BaCaMgAu2 in I-4m2 / MS2 / DOS near EF (about ±0.2 eV) 0.626 states/eV per atom
Ta5Sn in Cmmm / GGA-PBEsol / compression modulus 196 GPa
orthorhombic HgZn3STe3 in Amm2, #38 / HSEsol / calculated bandgap energy 0.87 eV
rhombohedral RbSnP in R3m, #160 / GGA-PBEsol / heat of formation -0.35 eV atom⁻¹
trigonal Ga4N3As in P3m1, #156, +3% biaxial strain in (10-10), no Poisson relaxation / r²SCAN / average nearest-neighbour interatomic distance 2.040 Å / min. Ga–1NN distance 1.975 Å / distance from Ga to its farthest first-shell neighbor 2.071 Å
orthorhombic Cs2PtCl2Br2 in Pmm2, #25 / rev-vdW-DF2 (remark: doubtful) / CBM effective mass 0.90 m0
InGaNBi in Pm / PBEsol+D3(BJ) (remark: doubtful: it includes the strain energy of another functional's geometry) / heat of formation 0.03 eV atom⁻¹
NbRu5Si4 in P4/mmm / PET-MAD-S 1.6 (machine-learned potential) / compression modulus 223 GPa
orthorhombic CdAlNO in Pmc21, #26, at the lattice parameters of ZnAlNO / r²SCAN / lowest zone-centre optic mode frequency (negative when imaginary) 73.83 cm^-1 / average high-frequency dielectric constant 4.470 / directionally averaged long-wavelength refractive index 2.114
CaBiS2Br in C2/m, +1% biaxial strain in the (010) plane / WC / E_strain 1.104 meV per atom / average in-plane stress (tensile positive) 0.648 GPa
triclinic Ta3Nb5AlGaGe2 in P1, #1 / PET-MAD-S 1.6 (machine-learned potential) / heat of formation -0.38 eV atom⁻¹
hexagonal Rh in P63/mmc, #194, -2% equibiaxial strain in (0001) / GGA-PBEsol / V/N 13.1 Å³/atom [expt.: unstrained Rh (Fm-3m): volume 13.75 Å³/atom (diffraction)]